DFT results

compound & space group & case & theory & remark & volume [Å³ per atom] & observed \\
\hline
ordered YSn₀.₅Ge₀.₅ & Pm & - & r2SCAN & - & 25 & - \\
ordered CoS₀.₅Te₀.₅ & P4̄m2 & - & PBEsol & - & 17 & - \\
indium cadmium fluoride (In₂CdF₄) & I4/mmm & (001) in-plane biaxial strain of +3.6% & LDA & - & 16 & - \\
Zr-Au-Cu-Zn compound ZrAu₂CuZn₂ & C2/m & - & SevenNet-l3i5 (machine-learned potential) & - & 17 & - \\
GaPOS₃ & P1 & - & B3PW91 & - & 22 & - \\
Sc-Ag-Ga compound ScAg₂Ga₂ & I4/mmm & - & mBEEF & doubtful: it relaxed to a cell whose proportions differ from the given one's by over 8% & 19 & - \\
titanium diselenide & P6₃mc & (0001) in-plane biaxial strain of -0.8% & rVV10 & - & 23 & unstrained TiSe2 (P-3m1): volume = 21.80 Å³/atom (diffraction) \\
BaAuInGe2 & I4mm & - & r2SCAN & - & 25 & - \\
magnesium manganese zinc oxide (MgMn₂Zn₄O₇) & R3m & - & r2SCAN & not the ground state & 12 & - \\
AgCu2SbTe4 & I-42m & +0.75% biaxial strain in the (110) plane & r2SCAN+D3(BJ) & - & 29 & - \\
BaPO₃ & C2/m & - & r2SCAN & - & 14 & - \\
YRu & Pm-3m & - & rev-vdW-DF2 & - & 19 & - \\